Gd (gadolinium metal) in Cmme, no. 67 by r²SCAN -> mean atomic volume 34 Å³ per atom; vs experiment: Gd (P63/mmc): volume = 33.05 Å³/atom (106 K, diffraction)
intermetallic Ca8PdAu2 in C2/m, no. 12 by r²SCAN -> calculated band gap with SOC 0.00 eV
calcium ruthenium antimonide CaRu2Sb2 in I4/mmm, no. 139 by r²SCAN -> DOS at the Fermi level 0.32 per eV per atom
C10H20N4O4S in P-1 by r²SCAN+rVV10 -> electron effective mass along a 6.2 mₑ
intermetallic LaAuZn3 in Cmcm, no. 63 by r²SCAN -> La 5d partial density of states at the Fermi level per eV per La atom 1.72, La 4f partial density of states at the Fermi level per eV per La atom 0.15, Au 5d partial density of states at the Fermi level per eV per Au atom 0.095, Zn 3d partial density of states at the Fermi level per eV per Zn atom 0.011
intermetallic La2Rh4Ga3 in Cmce, no. 64 by r²SCAN -> shortest Rh–Ga distance 2.53 Å, shortest La–Rh distance 2.85 Å
Ba2Cd2O2TeS in P3m1 by r²SCAN+rVV10 -> shortest Cd–O distance 2.12 Å, shortest Ba–O distance 2.58 Å, shortest Cd–S distance 2.62 Å, shortest Cd–Te distance 2.79 Å
intermetallic Y2Cu in Pnma, no. 62 by r²SCAN -> average Bader volume per Y atom 19.9 Å^3, average Bader volume per Cu atom 34.7 Å^3
Mn2Co2Ir2AlSi in P-4m2 by r²SCAN -> C11 388 GPa, C12 105 GPa, C13 178 GPa, C33 308 GPa, C44 141 GPa, C66 68.6 GPa
Sr5CaAu6 in Immm by r²SCAN -> average Bader volume per Sr atom 19.3 Å^3, average Bader volume per Ca atom 14.5 Å^3, average Bader volume per Au atom 35.3 Å^3
intermetallic Ta4W3 in I4/mmm, no. 139 by r²SCAN -> number of 5d electrons per tantalum atom in filled states 4.0, occupied Ta 5d band centre relative to EF -1.96 eV, number of 5d electrons per tungsten atom in filled states 5.0, occupied W 5d band centre relative to EF -2.23 eV
lanthanum cobalt antimonide LaCoSb2 in P4/nmm, no. 129 by r²SCAN -> number of 5s electrons per antimony atom in filled states 1.6, occupied Sb 5s band centre relative to EF -9.52 eV, number of 5p electrons per antimony atom in filled states 3.5, occupied Sb 5p band centre relative to EF -2.96 eV